{"compound": "Cu2ZnGeTe4", "space_group": "I-4", "method": "BEEF-vdW", "atomic volume [Å³/atom]": 28.9}
{"compound": "Ruddlesden-Popper barium orthostannate", "space_group": "I4/mmm", "system": "(001) biaxial strain, ε = +0.8%", "method": "GGA-PBEsol", "atomic volume [Å³/atom]": 16.4, "lab value": "unstrained Ba2SnO4 (I4/mmm): volume 16.17 Å³/atom (diffraction)"}